First-principles data

CsCl-type cesium bromide (Pm-3m) | DFT (PBEsol) | mean atomic volume 38.3 A^3/atom
GeSi7 (P-43m), -2% uniaxial strain along [111] | MACE-MPA-0 (machine-learned potential) | mean atomic volume 20.5 A^3/atom
tetragonal ReWO6 (P4/mmm) | DFT (PBE) | mean atomic volume 13.7 A^3/atom
wurtzite silicon carbide | PBE+D3 | mean atomic volume 10.4 A^3/atom; vs experiment: volume 10.34 Å³/atom (diffraction)
orthorhombic GaGd (Cmcm) | PET-OMat-S (machine-learned potential) | mean atomic volume 24.7 A^3/atom
trigonal cesium antimony chloride (P321) | DFT (PBEsol) | mean atomic volume 32.5 A^3/atom; vs experiment: volume 33.68 Å³/atom (diffraction)
monoclinic GeSi5N8 (Pm), ε_[001] = -1.2%, uniaxial | MACE-MPA-0 (machine-learned potential) | mean atomic volume 10.8 A^3/atom
monoclinic In6Se7 (P21/m) | DFT (PBEsol) | mean atomic volume 25.3 A^3/atom; vs experiment: In6Se7 (P21): volume 25.55 Å³/atom (diffraction)
monoclinic SnSi7 (Pm), under biaxial strain of +0.5% in the (001) plane | PET-OMat-S (machine-learned potential) | mean atomic volume 22.2 A^3/atom
cubic perovskite lanthanum aluminate | WC | mean atomic volume 10.8 A^3/atom; vs experiment: volume 11.08 Å³/atom (diffraction)
rhombohedral lead metaniobate (R3), under biaxial strain of +1.5% in the (0001) plane | DFT (PBEsol) | mean atomic volume 13.9 A^3/atom; vs experiment: unstrained PbNb2O6 (R3m): volume 13.62 Å³/atom (diffraction)
L12 Pd3Sc (Pm-3m) | DFT (PBE) | mean atomic volume 16.1 A^3/atom; vs experiment: volume 15.63 Å³/atom (diffraction)
rhombohedral lithium hexafluoroaurate (R-3), under biaxial strain of -1.6% in the (0001) plane | SevenNet-0 (machine-learned potential) | mean atomic volume 13.2 A^3/atom
monoclinic sodium bismuth titanate (C2/m), under biaxial strain of +1% in the (100) plane | DFT (PBE) | mean atomic volume 15.9 A^3/atom
wurtzite boron phosphide, ε_[11-20] = +3%, uniaxial | MACE-MPA-0 (machine-learned potential) | mean atomic volume 12.0 A^3/atom; vs experiment: unstrained BP (F-43m): volume 11.77 Å³/atom (diffraction)
rhombohedral SnSb2Te4 (R-3m), ε_[11-20] = -1.2%, uniaxial | rev-vdW-DF2 | mean atomic volume 32.5 A^3/atom; vs experiment: unstrained SnSb2Te4 (R-3m): volume 31.94 Å³/atom (diffraction)